DFT-PBEsol predicts that pyrite-type GeN₂ (at p = 5 GPa) has a theoretical minimum vertical band gap of 3.064 eV.
DFT-HSE06 predicts that rhombohedral BiGaO₃ [R3c, No. 161] has a theoretical minimum vertical band gap of 4.466 eV.
As measured, SnS (Pnma) has a smallest direct gap of 1.3 eV (orthorhombic). DFT-r2SCAN predicts that orthorhombic tin monosulfide [Pnma, No. 62] (remark: doubtful: it relaxed to a cell whose proportions differ from the given one's by over 8%) has a theoretical minimum vertical band gap of 1.491 eV.
r2SCAN+D3(BJ) gives orthorhombic As₂Ge₂O [Cmc2₁, No. 36] a theoretical minimum vertical band gap of 1.184 eV.
r2SCAN+D3(BJ) predicts that rhombohedral CdMg₂S₄Zn [R3m, No. 160] has a theoretical minimum vertical band gap of 1.789 eV.
r2SCAN+D3(BJ) predicts that rhombohedral Se₆Sn₂Zr [R-3, No. 148] (biaxially strained by -3.6% in the (0001) plane) has a theoretical minimum vertical band gap of 0.949 eV.
Measurements on unstrained InS (orthorhombic, Pnnm) find a smallest direct gap of 2.58 eV (single crystal, 10 K, optical absorption). r2SCANh gives rhombohedral indium monosulfide [R-3m, No. 166] (+1.5% shear deformation between [11-20] and [0001]) a theoretical minimum vertical band gap of 1.808 eV.
When unstrained GaN (zincblende, F-43m) is measured, the band gap is 3.24 eV (300 K, direct). DFT-r2SCAN gives β-gallium nitride (+2.4% shear deformation between [110] and [001]) a theoretical minimum vertical band gap of 2.033 eV.